DFT results

Task: estimate the r2SCAN+D3(BJ) result for substitutional lutetium on the hafnium site (Lu_{Hf}) (site 1 of 2) in ordered Hf0.5Ti0.5S1.25Se0.75 (P3m1) (1 of 8 replaced).
Answer: lattice constant a 3.579 Å, lattice constant c 23.56 Å, mean distance from the doped site to its 6 nearest neighbours 2.651 Å and change in volume per atom -0.031 %

Task: estimate the r²SCAN result for substitutional aluminum on the lead site (Al_{Pb}) in Na2CdPbO4 (P2/m) (1 of 4 replaced).
Answer: lattice constant a 5.714 Å, lattice constant b 3.251 Å, lattice constant c 5.764 Å, mean distance from the doped site to its 6 nearest neighbours 1.987 Å and change in volume per atom -3.746 %

Q: What does r²SCAN give for substitutional iodine on the selenium site (I_{Se}) (site 1 of 2) in Pb7S2Se3Te2 (P-1) (1 of 6 replaced)?
A: The lattice constant a is 4.455 Å, the lattice constant b is 7.727 Å, the lattice constant c is 13.27 Å, the mean distance from the doped site to its 6 nearest neighbours is 3.371 Å and the change in volume per atom is 2.845 %.

Q: What does r²SCAN give for substitutional mercury on the indium site (Hg_{In}) (site 3 of 3) in Au4In5Sn3 (I-42m) (x_Hg = 10%) (remark: doubtful: the k-mesh, or the interpolation on it, may be too coarse)?
A: The lattice constant a is 6.641 Å, the lattice constant c is 13.15 Å and the change in volume per atom is -0.390 %.

Task: estimate the r²SCAN result for Ti2Ru3Ni2Al3 (C2/m).
Answer: lattice constant a 12.39 Å, lattice constant b 4.244 Å, lattice constant c 5.198 Å, density 7.511 g/cm³, mean distance to the nearest neighbour 2.535 Å and β of the conventional cell 105.0 °

Q: What does GGA-PBEsol give for Ag3AsO4 (P-1)?
A: The lattice constant a is 4.967 Å, the lattice constant b is 5.576 Å and the lattice constant c is 9.583 Å.

Task: estimate the HSE result for substitutional niobium on the silicon site (Nb_{Si}) in tetragonal SiS2 (1 of 8 replaced).
Answer: lattice constant a 5.637 Å, lattice constant c 8.893 Å, mean distance from the doped site to its 4 nearest neighbours 2.327 Å and change in volume per atom 4.185 %

Task: estimate the r2SCAN+D3(BJ) result for Ta3WS6Se2 (Imm2).
Answer: lattice constant a 3.320 Å, lattice constant b 24.64 Å and lattice constant c 5.740 Å

Q: What does r²SCAN give for CaAlSi (I4_1md)?
A: The lattice constant a is 4.246 Å, the lattice constant c is 14.64 Å, the density is 2.394 g/cm³, the mean distance to the nearest neighbour is 2.695 Å and the shortest distance between two atoms is 2.424 Å.

Q: What does r²SCAN give for In4Al2P5As (Pmm2)?
A: The lattice constant a is 4.089 Å, the lattice constant b is 4.089 Å and the lattice constant c is 17.40 Å.

Q: What does r²SCAN give for Zr substituting for Nb in a sheet of NbSn3S8 (1 in 4)?
A: The lattice constant a is 3.618 Å, the lattice constant b is 12.86 Å, the height between the outermost atoms is 3.010 Å, the mean distance from the doped site to its 6 nearest neighbours is 2.588 Å and the change in area per atom is 0.422 %.

Q: What does rev-vdW-DF2 give for Sb2SeTe2 (P-1)?
A: The lattice constant a is 4.230 Å, the lattice constant b is 7.323 Å and the lattice constant c is 10.28 Å.

Task: estimate the GGA-PBEsol result for a (100) film of Ti2In5 (about 10 Å thick).
Answer: lattice constant a 2.970 Å, lattice constant b 9.926 Å, mean distance to the nearest neighbour 2.882 Å and height between the outermost atoms 9.137 Å

Task: estimate the r²SCAN result for BaGa3Si (I4mm).
Answer: lattice constant a 4.644 Å and lattice constant c 10.15 Å

Q: What does r²SCAN give for Ca2SbAt (R-3m)?
A: The lattice constant a is 4.670 Å and the lattice constant c is 23.09 Å.

Q: What does r²SCAN give for substitutional germanium on the gallium site (Ge_{Ga}) (site 6 of 7) in ordered Ga0.875Al0.125P0.25As0.75 (R3m) (1 of 21 replaced)?
A: The lattice constant a is 3.981 Å, the lattice constant c is 77.94 Å, the mean distance from the doped site to its 4 nearest neighbours is 2.495 Å and the change in volume per atom is 0.753 %.

Task: estimate the GGA-PBEsol result for CoNiAs (Pnma).
Answer: lattice constant a 5.967 Å, lattice constant b 3.490 Å and lattice constant c 6.797 Å

Task: estimate the r²SCAN result for CsLi2H6N3 (Cmcm).
Answer: lattice constant a 8.687 Å, lattice constant b 11.11 Å and lattice constant c 5.368 Å
In experiments on it, a = 8.726, b = 11.151, c = 5.445 Å (diffraction, on the paper's own axes).

Task: estimate the r2SCAN+rVV10 result for TaWSSe3 (P-6m2).
Answer: lattice constant a 3.343 Å and lattice constant c 25.74 Å

Task: estimate the r²SCAN result for ZrPtGe (P6_3mc).
Answer: lattice constant a 4.297 Å and lattice constant c 6.746 Å

Task: estimate the r²SCAN result for substitutional tin on the antimony site (Sn_{Sb}) (site 3 of 5) in In2Ga4AsSb5 (P3m1) (1 of 15 replaced).
Answer: lattice constant a 4.350 Å, lattice constant c 21.76 Å, mean distance from the doped site to its 4 nearest neighbours 2.711 Å and change in volume per atom -0.541 %

Q: What does r²SCAN give for substitutional nickel on the zinc site (Ni_{Zn}) in AuZnGe (F-43m) (1 of 8 replaced)?
A: The lattice constant a is 6.055 Å, the mean distance from the doped site to its 4 nearest neighbours is 2.502 Å and the change in volume per atom is -1.379 %.

Task: estimate the r²SCAN result for substitutional indium on the zinc site (In_{Zn}) in stannite-type Cu2ZnGeSe4 (1 of 4 replaced).
Answer: lattice constant a 5.648 Å, lattice constant c 11.20 Å, mean distance from the doped site to its 4 nearest neighbours 2.621 Å and change in volume per atom 2.620 %

Q: What does r²SCAN give for substitutional hafnium on the vanadium site (Hf_{V}) in Ti5VC3 (Cmmm) (1 of 4 replaced)?
A: The lattice constant a is 7.104 Å, the lattice constant b is 21.11 Å, the lattice constant c is 3.116 Å, the mean distance from the doped site to its 3 nearest neighbours is 2.195 Å and the change in volume per atom is 1.857 %.